When GeSi3O8 (No. 12) is calculated with PBE, the calculated smallest direct gap is 3.899 eV.

We ran HSE06@PBE on InGa2P3 (No. 8) (uniaxial [100] strain of +0.75%) and found that its calculated smallest direct gap is 1.922 eV.

We ran r2SCAN on SnPtS4 (C2/m) (+2% biaxial strain in the (100) plane, other dimensions held) and found that its calculated smallest direct gap is 1.390 eV.

When InSc3N4 (Pmm2) is calculated with PBE, the calculated smallest direct gap is 1.399 eV.

When Hf2ZrSe6 (P-3m1) is calculated with HSE06@PBE, the calculated smallest direct gap is 2.009 eV.

We ran r2SCAN on Si2As2O (Cmc21) and found that its calculated smallest direct gap is 1.708 eV.

We ran HSE06 on SnSi4Ge11 (No. 6) ((010)-plane biaxial strain: -1%) and found that its calculated smallest direct gap is 0.628 eV.

When HfSi2O6 (No. 21) (uniaxial [010] strain of +1%) is calculated with HSE06@PBE, the calculated smallest direct gap is 6.865 eV.

When ScGaO3 (R32) (at 4 GPa) is calculated with GLLB-SC, the calculated smallest direct gap is 6.516 eV.

We ran HSEsol on B6P5As (No. 8) and found that its calculated smallest direct gap is 1.916 eV.

When ScN (rock-salt, Fm-3m) at ambient pressure is measured, the smallest direct gap is 2.1 eV. When zinc blende ScN (at 4.5 GPa) is calculated with GW (G₀W₀@PBE), the calculated smallest direct gap is 3.512 eV.

When KLaSn2O6 (No. 123) (at 7.5 GPa) is calculated with r2SCAN, the calculated smallest direct gap is 3.398 eV.

When ScCu2GaO4 (P-3m1) (on the lattice of ScCu2InO4) is calculated with r²SCAN0, the calculated smallest direct gap is 3.925 eV.

In the lab, unstrained ZrO2 (monoclinic, P21/c) shows a smallest direct gap of 5.3 eV (electron energy loss spectroscopy). When anatase-type ZrO2 (No. 141) ((001)-plane biaxial strain: -1%) is calculated with GW (G₀W₀@PBE), the calculated smallest direct gap is 6.008 eV.

When PbHfO3 (perovskite, Pbam) is measured, the band gap is 3.4 eV (optical measurement). When PbHfO3 (R3m) is calculated with GW (G₀W₀@PBE), the calculated smallest direct gap is 3.739 eV.

We ran HSE06@PBE on In2PAs (No. 216) (-2.4% (001) biaxial strain, out-of-plane dimension fixed) and found that its calculated smallest direct gap is 1.049 eV.